Calculated properties

Crystal	Space group	Case	Functional	Remark	Calculated E_g [eV]	lab value
zirconium ruthenium silicide ZrRuSi2	No. 31	-	GGA-PBEsol	-	0.0	-
Pd-Au compound PdAu	No. 227	-	GGA-PBEsol	-	0.0	-
CaF2-type CoSi2	-	-3% (001) biaxial strain, out-of-plane dimension fixed	GGA-PBEsol	-	0.0	-
beta-K2CO3	-	-	HSEsol	-	5.4	-
TiSiC2	No. 160	uniaxial [0001] strain of +0.8%	HSE06+D3(BJ)	-	2.0	-
tin telluride SnTe2	No. 227	-	PBEsol+SOC	-	0.0	-
gallium aluminum nitride Ga5Al3N8	No. 156	-	PBEsol+D3(BJ)	-	2.5	-
zincblende CuCl	-	-1.5% equibiaxial strain in (110)	HSE	-	2.3	unstrained CuCl (zincblende, F-43m): band gap 3.42 eV (4 K, exciton absorption series)
cuprite-type Ag2O	-	+3.6% [001]/[110] shear strain	r2SCAN0+D4	doubtful: the step to a band edge, which was taken from another method's bands, may not hold here	2.1	unstrained Ag2O (Pn-3m): band gap 1.35 eV (approximate)
Sb2Se2Te	No. 160	+2% equibiaxial strain in (0001)	HSE	doubtful: the step to a band edge, which was taken from another method's bands, may not hold here	0.1	-
BiSbS3	-	2D form, ε_biax = +0.8% in plane	BLYP	-	1.2	-
V2CGe	No. 194	-	rSCAN	-	0.0	band gap 0 eV (MAX phase, a metal, no gap)
yttrium niobium oxide YNbO4	No. 2	-	HSE06@PBE	-	5.3	YNbO4 (C2/c): optical gap 4.4 eV (at an unstated temperature, from Tauc plots of transmittance, on a single crystal)
zincblende GaN	-	-	HSEsol	-	2.7	band gap 3.3 eV (zincblende, 0 K)
magnesium zinc oxide Mg2ZnO3	No. 71	+2% (010) biaxial strain, out-of-plane dimension fixed	HSE06@PBE	-	4.2	-
TiNbO4	P-4m2	at 2.5 GPa	GGA-PBE	-	0.0	-